Calculations on antifluorite Na2S [Fm-3m] (+1% biaxial strain in the (001) plane) with PBE yield an atomic volume of 23.8 Å^3/atom. In the lab, unstrained Na2S (Fm-3m) shows a volume of 23.39 Å³/atom (diffraction). With r2SCAN, we obtain for intermetallic TiCoNi2Al2 [Amm2] (P = 4 GPa) a maximum distance from Ni to its first-shell neighbors of 3.044 angstrom and a volumetric strain of -2.219 %. With LDA, we obtain for tellurium-I (remark: doubtful) a Hill-averaged shear modulus G_H of 27.45 GPa, a Young's modulus (Voigt–Reuss–Hill average) of 68.39 GPa, a second-order elastic constant C11 of 68.91 GPa, a second-order elastic constant C12 of 16.84 GPa, a second-order elastic constant C13 of 39.64 GPa and a second-order elastic constant C33 of 92.12 GPa. When it is measured, the shear modulus is 16.7 GPa (polycrystal, 298 K), the Young's modulus is 41.2 GPa (291 K), the C11 is 34.4 GPa (trigonal, single crystal, 298 K), the C12 is 8 GPa, the C13 is 25.7 GPa (trigonal, single crystal, 298 K) and the C33 is 71 GPa (single crystal). Calculations on thortveitite-type indium pyrosilicate with HSE06@PBE yield a theoretical band gap of 4.70 eV. With r2SCAN, we obtain for hexagonal cadmium(II) selenide (P = 2 GPa) a crystal density of 5.679 g cm⁻³, a ⟨d_NN⟩ of 2.628 angstrom and an average distance from the Cd site to its 4 nearest neighbors of 2.629 angstrom. In experiments on CdSe (P63mc) at ambient pressure, the density is 5.74 g/cm³ (300 K). With PET-OMAD-S (machine-learned potential), we obtain for Ir2B3 (iridium boride) [C2/m] (under uniaxial strain of -1.5% in the [001] direction) an atomic volume of 9.8 Å^3/atom. Calculations on GaAlN2 [P3m1] (-2% biaxial strain in the (0001) plane) with SevenNet-0 (machine-learned potential) yield a strain energy of 12.10 meV atom⁻¹ and a direction-averaged in-plane stress σ_ip (positive for tension) of -8.964 GPa. Calculations on Hg1 S1 Se1 Zn1 [P3m1] with PET-MAD-S 1.6 (machine-learned potential) yield a second-order elastic constant C44 of 17.01 GPa, a Hill-averaged Poisson ratio of 0.342, a speed of sound (longitudinal, polycrystalline) of 3.618 km/s, a v_t (polycrystal) of 1.774 km/s and a Debye temperature from elastic wave velocities of 204.5 K. Calculations on Ta2NbVO10 (tantalum niobium vanadium oxide) [Pm] (under uniaxial strain of +0.75% in the [001] direction) with PBE yield an atomic volume of 13.8 Å^3/atom. Calculations on Al6P5As [P3m1] with LDA yield an electron band mass of 0.31 m₀. With PBEsol, we obtain for intermetallic WNb3 [P4/mmm] a Debye temperature from elastic wave velocities of 246.6 K. Calculations on B2 FeCo [Pm-3m] with r2SCAN yield an atomic volume of 11.4 Å^3/atom. In the lab, it shows a volume of 11.66 Å³/atom (diffraction). Calculations on ordered Sc0.75In0.25N [Cmmm] (under uniaxial strain of +1% in the [001] direction) with PBE yield an atomic volume of 11.9 Å^3/atom. With PBEsol, we obtain for a sheet of Br4 Cr4 O1 S3 (ε_biax = +0.5% in plane) (remark: doubtful) a valence band maximum below the vacuum level of 5.58 eV. With PBEsol, we obtain for Bi2 Ge2 Te5 [Cm] (under uniaxial strain of +2.25% in the [100] direction) a strain energy of 2.502 meV atom⁻¹ and a uniaxial normal stress (compression negative) of 1.191 GPa. Calculations on a sheet of manganese thiophosphate (MnPS3) (in the MnPSe3 lattice) with LDA yield a ⟨d_NN⟩ of 2.154 angstrom, a vertical height h between the lowest and highest atoms of 3.020 angstrom and an average distance from the S site to its first coordination shell of 2.058 angstrom.